Calculations on TaTi3C2Si2 [Pmm2, #25] with MACE-MPA-0 (machine-learned potential) (remark: without LO-TO splitting) yield a highest Γ-point phonon frequency of 542 cm-1.
With DFT-PBEsol, we obtain for TiMnFePt [Pmmm, #47] (remark: without LO-TO splitting) a highest Γ-point phonon frequency of 285 cm-1.
With DFT-PBEsol, we obtain for HfFeMg4 [F-43m, #216] (remark: not the ground state; without LO-TO splitting) a highest Γ-point phonon frequency of 485 cm-1.
With DFT-PBEsol, we obtain for NbZn2Ge [P4/mmm] (remark: without LO-TO splitting) a highest Γ-point phonon frequency of 239 cm-1.
With DFT-r2SCAN, we obtain for BaTeCl6 [C2, #5] (remark: without LO-TO splitting) a highest Γ-point phonon frequency of 308 cm-1.
Calculations on Hg2SnSTeSe [Cmcm, #63] with PET-OMat-S (machine-learned potential) (remark: without LO-TO splitting) yield a highest Γ-point phonon frequency of 144 cm-1.
With PET-OMat-S (machine-learned potential), we obtain for TaWN2 [P-6m2, #187] (-3.6% biaxial strain parallel to (0001)) (remark: without LO-TO splitting) a highest Γ-point phonon frequency of 465 cm-1.
With MACE-MPA-0 (machine-learned potential), we obtain for PdNiCuSn [Pmmm, #47] (shear strain of +3.6% between the [001] and [010] directions) (remark: without LO-TO splitting) a highest Γ-point phonon frequency of 207 cm-1.
With PET-OMat-S (machine-learned potential), we obtain for MgPt5Sn [P4/mmm] (remark: without LO-TO splitting) a highest Γ-point phonon frequency of 264 cm-1.
Calculations on NbRuMo4 [Cmmm] with DFT-PBEsol (remark: without LO-TO splitting) yield a highest Γ-point phonon frequency of 259 cm-1.
With PET-OMat-S (machine-learned potential), we obtain for AuTaNbSb3 [I212121] (remark: without LO-TO splitting) a highest Γ-point phonon frequency of 211 cm-1.
Calculations on BiAs7S12 [Pm] with PET-OMat-S+D3(BJ) (machine-learned potential) (remark: without LO-TO splitting) yield a highest Γ-point phonon frequency of 377 cm-1.
With MACE-MPA-0 (machine-learned potential), we obtain for Zr2CdN [Cmcm, #63] (remark: without LO-TO splitting) a highest Γ-point phonon frequency of 463 cm-1.
Calculations on VWGe [P4/nmm, #129] with PET-OMat-S (machine-learned potential) (remark: without LO-TO splitting) yield a highest Γ-point phonon frequency of 263 cm-1.
With r²SCAN+D3(BJ), we obtain for β-krypton difluoride (at p = 4 GPa) (remark: without LO-TO splitting) a highest Γ-point phonon frequency of 538 cm-1.
Calculations on UV2 [Fd-3m, #227] (ε_[001] = +4.5%, uniaxial) with DFT-PBEsol (remark: without LO-TO splitting) yield a highest Γ-point phonon frequency of 336 cm-1.
With DFT-PBEsol, we obtain for rhombohedral potassium niobate (-2% biaxial strain parallel to (10-10)) (remark: without LO-TO splitting) a highest Γ-point phonon frequency of 604 cm-1. Experimentally, unstrained KNbO3 (R3m) has a highest zone-centre phonon of 600 cm⁻¹ (A1(TO) frequency).
With MACE-MPA-0 (machine-learned potential), we obtain for Mg4Pt2GaPb [P-6m2] (remark: without LO-TO splitting) a highest Γ-point phonon frequency of 312 cm-1.
With DFT-PBEsol, we obtain for Hf4IrZn3 [Pmmm, #47] (remark: without LO-TO splitting) a highest Γ-point phonon frequency of 209 cm-1.
Calculations on PtAg3 [Pm-3m] with DFT-PBEsol (remark: without LO-TO splitting) yield a highest Γ-point phonon frequency of 188 cm-1.
With DFT-PBEsol, we obtain for Co4Pd3Mn2 [C2/m, #12] (remark: without LO-TO splitting) a highest Γ-point phonon frequency of 259 cm-1.
With optPBE-vdW, we obtain for SnPb3O6 [R3, #146] (remark: without LO-TO splitting) a highest Γ-point phonon frequency of 550 cm-1.
Calculations on Y4Ir7Pb6 [Im-3m, #229] with PET-OMAD-S (machine-learned potential) (remark: without LO-TO splitting) yield a highest Γ-point phonon frequency of 180 cm-1.
With SevenNet-0 (machine-learned potential), we obtain for Ti3Co2NiSi3 [Cm, #8] (remark: without LO-TO splitting) a highest Γ-point phonon frequency of 352 cm-1.
With rVV10, we obtain for C5H8N4O4 [Cc, #9] (at p = 4 GPa) (remark: without LO-TO splitting) a highest Γ-point phonon frequency of 3449 cm-1.
Calculations on HgCdSeTe [R3m, #160] (same cell size and shape as HgZnSeTe) with PET-OMat-S (machine-learned potential) (remark: without LO-TO splitting) yield a highest Γ-point phonon frequency of 194 cm-1.
With PET-MAD-S 1.6 (machine-learned potential), we obtain for Sc4AgCu2Zn [R-3m, #166] (remark: without LO-TO splitting) a highest Γ-point phonon frequency of 225 cm-1.
Calculations on CsVCl6 [C2/m] with HISS (remark: without LO-TO splitting) yield a highest Γ-point phonon frequency of 371 cm-1.
With DFT-PBEsol, we obtain for WRu8 [I4/mmm, #139] (remark: without LO-TO splitting) a highest Γ-point phonon frequency of 233 cm-1.
Calculations on SbGaN2 [R-3m, #166] with DFT-r2SCAN (remark: without LO-TO splitting) yield a highest Γ-point phonon frequency of 470 cm-1.
Calculations on NbCo2NiSi5 [P3m1, #156] with MACE-MPA-0 (machine-learned potential) (remark: without LO-TO splitting) yield a highest Γ-point phonon frequency of 346 cm-1.
With optB88-vdW, we obtain for KZnBi [P4/nmm, #129] (remark: without LO-TO splitting) a highest Γ-point phonon frequency of 134 cm-1.